First-principles data

TiPt2NiSi4 (space group Pm) was studied in DFT (LDA) (remark: doubtful: it includes the strain energy of another functional's geometry), where its enthalpy of formation equals -0.59 eV per atom.
As measured, unstrained SnS (Pnma) has a volume of 24.54 Å³/atom (diffraction). SnS (space group Imm2) (+2.4% biaxial strain in the (010) plane) was studied in rev-vdW-DF2 (remark: doubtful), where its V/N equals 26.2 Å^3/atom.
As measured, GaSb0.5As0.5 (alloy, F-43m) has a band gap of 0.81 eV. Within B3LYP, CuAu-I-type GaSb0.5As0.5 is found to have a calculated direct gap E_g,dir of 0.904 eV.
ScZn3B (space group Pm-3m) was studied in SCAN, where its DOS within ~0.2 eV of E_F equals 0.571 states/eV per atom.
Within PET-MAD-S 1.6 (machine-learned potential), ordered Cd0.25Hg0.75Te (space group P-43m) is found to have a bulk modulus B_0 of 38 GPa.
Within vdW-DF2, Zn2Ta2O7 (space group C2/m) is found to have an enthalpy of formation of -2.73 eV per atom.
Within WC, phenacite-type trigermanium tetranitride (+2.4% equibiaxial strain in (0001)) (remark: doubtful) is found to have a hole effective mass (harmonic mean over directions) of 2.631 mₑ.
InNbO2S2 (space group P21) was studied in DFT-PBEsol, where its hole effective mass (harmonic mean over directions) equals 1.511 mₑ, its G_VRH equals 37.83 GPa, its polycrystalline Young's modulus (Hill) equals 96.57 GPa, its Poisson's ratio (Voigt–Reuss–Hill average) equals 0.276 and its longitudinal sound speed in the polycrystalline material equals 4.787 km s⁻¹.
Within DFT-PBEsol, HgBe3S2Se2 (space group P3m1) is found to have a D_calc of 5.176 g/cm3, a mean nearest-neighbor separation of 2.179 Å, a lattice parameter a of 3.671 Å, a lattice constant c of 12.37 Å and an avg. NN distance at the Be site (4 neighbors) of 2.205 Å.
Within HSE06@PBE, Ba4HgSnS6 (space group P-3m1) is found to have a calculated E_gap of 1.49 eV.
Within WC, Mg2ZnO3 (space group P-3m1) (+1% equibiaxial strain in (11-20)) is found to have a hole effective mass (harmonic mean over directions) of 1.067 mₑ.
As measured, unstrained ZnPtF6 (R-3) has a volume of 12.37 Å³/atom (diffraction). ZnPtF6 (space group R-3) (-0.5% uniaxial deformation along [11-20]) was studied in PET-OMat-S (machine-learned potential), where its V/N equals 13.2 Å^3/atom.
ordered Ta1.5Nb0.5O5 (space group P4mm) was studied in PET-OMat-S (machine-learned potential), where its V/N equals 19.4 Å^3/atom.
Within rev-vdW-DF2, Mo4SeTe7 (space group Pm) is found to have an enthalpy of formation of -0.30 eV per atom.
ordered PbS0.125Se0.875 (space group Amm2) was studied in optB88-vdW, where its calculated direct gap E_g,dir equals 0.330 eV.
Mg2TiB6 (space group C2/m) was studied in MACE-MPA-0 (machine-learned potential), where its G_VRH equals 150.5 GPa, its polycrystalline Young's modulus (Hill) equals 360.3 GPa, its Poisson's ratio (Voigt–Reuss–Hill average) equals 0.197, its longitudinal sound speed in the polycrystalline material equals 11.03 km s⁻¹, its transverse acoustic velocity v_T in polycrystalline form equals 6.773 km s⁻¹ and its Debye temperature (elastic) equals 1067 K.